DFT results

In the lab, Bi2O3 (P21/c) shows a = 5.849, b = 8.166, c = 7.51 Å (monoclinic alpha, P21/c setting, on the paper's own axes). Within optB86b-vdW, α-Bi2O3 in P21/c is found to have a lattice parameter along the a axis of 5.899 Å, a unit-cell edge length b of 8.109 Å, a unit-cell edge length c of 7.464 Å and a beta of 112.38 degrees.

When SrF2 (Fm-3m) is measured, the volume is 16.26 Å³/atom (diffraction). Within optB86b-vdW, cubic SrF2 in Fm-3m is found to have a cell volume per atom of 16 Å³/atom.

When NiS (NiAs type, P63/mmc) is measured, the ordered moment is 1.66 μB (for Ni, 4.2 K, neutron diffraction). Within r2SCAN+rVV10, millerite (NiS) in R3m is found to have a Ni spin magnetic moment ms of 0.29 Bohr magnetons.

zircon-type CeVO4 was studied in HSE06+D3 (remark: in its own antiferromagnetic order), where its net magnetization equals 0.0 μB/atom.

orthorhombic K2CuNbS4 in Fddd was studied in RPBE, where its formation energy equals -1.1 eV/atom.

Measurements on K2Ce(PO4)2 (I41/amd) find a volume of 15.86 Å³/atom (diffraction). tetragonal K2Ce(PO4)2 in I41/amd was studied in vdW-DF-cx, where its cell volume per atom equals 16 Å³/atom.

As measured, CsCuZrS3 (Cmcm) has a band gap of 1.42 eV (diffuse reflectance). orthorhombic CsCuZrS3 in Cmcm (with r2SCAN cell and atomic positions) was studied in DFT-HSE06, where its theoretical smallest direct band-gap energy Eg,dir equals 1.52 eV.

Measurements on Y2Mo4O15 (P21/c) find a = 6.811, b = 9.583, c = 10.512 Å (monoclinic, single crystal, 293 K, single-crystal X-ray diffraction, on the paper's own axes). Within DFT-HSE06, monoclinic Y2Mo4O15 in P21/c is found to have a lattice parameter along the a axis of 6.928 Å, a unit-cell edge length b of 9.573 Å, a unit-cell edge length c of 10.636 Å and a beta of 104.84 degrees.

When Al (Fm-3m) is measured, the shear modulus is 26.2 GPa (high purity, annealed), the Young's modulus is 69 GPa (wire), the Poisson's ratio is 0.35 (293 K), the C11 is 108.2 GPa (fcc, single crystal, 298 K) and the C12 is 61.3 GPa (fcc). Within optB88-vdW, Al in Fm-3m is found to have a polycrystalline shear modulus G of 22.5 GPa, an E_iso of 60.9 GPa, an orientation-averaged Poisson's ratio of 0.355, an elastic modulus C11 of 98.7 GPa, an elastic modulus C12 of 55.3 GPa and an elastic modulus C13 of 55.3 GPa.

Experiment gives Hf2SnC (P63/mmc) a bulk modulus of 169 GPa (MAX phase). Hf2SnC MAX phase in P63/mmc was studied in HSE06+D3, where its bulk modulus B equals 163 GPa.

cubic PtCu3 in Pm-3m was studied in r2SCAN0, where its cell volume per atom equals 13 Å³/atom.

As measured, ScCl3 (R-3) has a = 6.384, c = 17.78 Å (BiI3 type). Within DFT-PBEsol, rhombohedral ScCl3 in R-3 is found to have a lattice parameter along the a axis of 6.360 Å and a unit-cell edge length c of 18.847 Å.